Calculated properties

| compound | space group | case | functional | remark | result | experiment |
|---|---|---|---|---|---|---|
| RaAg₂SiSe₄ | I222, #23 | - | GGA-PBEsol | - | formation energy -0.74 eV atom⁻¹ | - |
| Sr₁₀N₄SeS₃ | P1, #1 | - | GW (G0W0@r²SCAN) | - | calculated lowest direct bandgap 1.494 eV | - |
| CoPtPdNi₅ | P4/mmm, #123 | - | TM | - | magnetization M 0.73 μB/atom | - |
| Bi₄SnSe₄ | C2/m, #12 | - | PET-OMat-S (machine-learned potential) | without LO-TO splitting | ω_max(Γ) 153 cm⁻¹ | - |
| MgGeTl₂In₂O₈ | Cm, #8 | - | GAM | doubtful: it includes the strain energy of another functional's geometry | formation energy -1.15 eV atom⁻¹ | - |
| TaNbCo4 | P-6m2 | - | GGA-PBEsol | - | volume per atom 12.2 Å3/atom | - |
| TaW₃Cu₂ | Cmmm, #65 | uniaxial strain ε = +3% along [010] | optB88-vdW | - | N(E) within ~0.2 eV of E_F 0.718 states/eV per atom; ΔE vs. the undeformed cell 10.02 meV atom⁻¹; uniaxial stress σ (positive in tension) 7.208 GPa | - |
| C₁₀H₁₄MgN₄O₈ | P1̄, #2 | under 3 GPa pressure | HSE06+D3 | - | calculated E_g 4.68 eV | - |
| C₂₀H₁₂N₄S₄ | C2/c, #15 | - | HSE06+D3(BJ) | - | calculated E_g 1.84 eV | - |
| dimorphite (As4S3) | Pnma | - | HSE06+D3 | - | distance from S to its farthest first-shell neighbor 2.235 Å | - |
| BaSrCa₂Bi₂O | I4mm, #107 | - | AK13 | - | one-third of the trace of the high-frequency dielectric tensor 7.804; n_∞ (orientational average) 2.793 | - |
| BaCuSeF | P4/nmm, #129 | - | DD-r²SCANH | - | calculated E_g 2.91 eV | band gap = 3.0 eV (optical measurement) |
| Cr3Ir | Immm | - | TM | - | calculated E_g 0.00 eV | Cr3Ir (Pm-3n): band gap = 0 eV (a metal, no gap) |
| ScRh4In3 | R-3m | +6.75% shear strain between [1-100] and [0001] | GGA-PBEsol | - | ΔE vs. the undeformed cell 14.13 meV atom⁻¹; shear stress τ 4.207 GPa | - |
| Hf₂ZrVO₈ | P4̄2m, #111 | - | PET-OMat-S (machine-learned potential) | - | elastic constant C11 361.0 GPa; elastic constant C12 140.0 GPa; elastic constant C13 128.0 GPa; elastic constant C33 358.9 GPa; elastic constant C44 -60.31 GPa | - |
| Hf₂PtNiSi₄ | Pm, #6 | - | GGA-PBEsol | - | formation energy -0.66 eV atom⁻¹ | - |
| Ag₂AlBiO₄ | P2/m, #10 | - | SevenNet-0 (machine-learned potential) | - | Voigt–Reuss–Hill shear modulus 32.02 GPa; Young's modulus E in the Hill approximation 87.31 GPa; VRH Poisson's ratio 0.363; v_L (polycrystal) 4.521 km s⁻¹; transverse wave speed c_T in a polycrystalline solid 2.094 km s⁻¹; Debye temperature from elastic wave velocities 286.9 K | - |
| HfTi4N5 | I4/mmm | +2.25% uniaxial strain along [110], other dimensions held | BEEF-vdW | - | calculated E_g 0.00 eV | - |
| AuS₂Cl | C222₁, #20 | - | LDA | doubtful: it relaxed to a cell whose proportions differ from the given one's by over 8% | calculated E_g 0.56 eV | - |
| Mn₅Co | P6̄2m, #189 | [0001]–[112̄0] shear strain: +3% | r²SCAN | - | optical reflectivity at a wavelength of 589 nm 71.71 %; refractive index at a wavelength of 589 nm 4.952; absorption index k at 589 nm 5.881; refractive index at a wavelength of 193 nm 0.690; absorption index k at 193 nm 2.125 | - |
| NbReSTe₃ | P3m1, #156 | - | HISS | - | calculated E_g 0.00 eV | - |
| AsSeF | P2₁, #4 | - | r²SCAN+D3(BJ) | - | K_0 17 GPa | - |
| Gd₃S₂F₄ | I4/mmm, #139 | - | GGA-PBEsol | - | spin polarisation of the electronic states near the Fermi level -97.82 %; maximum site-projected spin moment 6.760 Bohr magnetons | - |
| HfRuFeGe | F4̄3m, #216 | using the TiRuFeGe cell parameters | HSE | - | magnetization M 0.00 μB/atom | - |